DFT results

## SiC (space group Imm2)
PET-MAD-S 1.6 (machine-learned potential) results
remark: without LO-TO splitting
maximum zone-center phonon frequency (no LO-TO splitting): 880 cm^-1
experimental value: SiC (3-layer polytype, F-43m): highest zone-centre phonon = 795 cm⁻¹ (Raman)

## WFePb₂O₆ (space group Fm3̄m)
PET-OMat-S (machine-learned potential) results
volume: 13.5 Å³ per atom

## Au₃Ag₅V₂ (space group Amm2)
AM05 results
density of electronic states g(E) within roughly 0.4 eV on either side of the Fermi level: 0.781 states/eV per atom
maximum site-projected spin moment: 0.000 μ_B

## InNiFeNb (space group Imm2)
MS-B86bl results
density of electronic states g(E) within roughly 0.4 eV on either side of the Fermi level: 0.500 states/eV per atom
spin polarisation in the vicinity of the Fermi level: 3.97 %
maximum site-projected spin moment: 1.586 μ_B

## Mg₂CaS₃ (space group Immm)
GGA-PBEsol results
Debye temperature ΘD from the average sound velocity: 512.1 K

## Y₂La₃Cd (space group P4/mmm)
GGA-PBEsol results
lowest zone-center optical phonon frequency (negative if imaginary): 45.53 cm^-1

## AlZn₂Ba₂ (space group Immm), on the lattice of Sr2Zn2Al
HSE results
lowest zone-center optical phonon frequency (negative if imaginary): 63.72 cm^-1

## MgScGa2 (space group P4/mmm)
DFT-LDA results
density of electronic states g(E) within roughly 0.2 eV on either side of the Fermi level: 0.294 states/eV per atom

## HfSi3C4 (space group R3m)
RPA@r2SCAN results
heat of formation: -0.17 eV per atom

## NiCu2 (space group P-3m1)
HISS results
theoretical band-gap energy: 0.00 eV

## Bi₂Mn₂Ba (space group I4/mmm)
BEEF-vdW results
volume: 30.4 Å³ per atom

## Ti3NbRu4 (space group Pmmm)
GGA-PBEsol results
volume: 14.5 Å³ per atom

## Al₃GaN₃P (space group Cm), +1.5% biaxial strain in the (010) plane
GGA-PBEsol results
density of electronic states g(E) within roughly 0.2 eV on either side of the Fermi level: 0.067 states/eV per atom
E(ε) − E(0): 4.615 meV/atom
average of the two in-plane principal stresses (tension taken as positive): 3.632 GPa

## TiMgN₂ (space group R3̄m)
MACE-MPA-0 (machine-learned potential) results
heat of formation: -1.38 eV per atom

## open-framework Si (Si24) (space group Cmcm), +1.6% uniaxial strain along [010]
spline MEAM (force field) results
volume: 21.1 Å³ per atom
experimental value: unstrained Si (Fd-3m): volume = 20.02 Å³/atom (300 K, diffraction)

## Ta₃TeS (space group Cmcm)
LDA (VWN) results
density of electronic states g(E) within roughly 0.4 eV on either side of the Fermi level: 0.599 states/eV per atom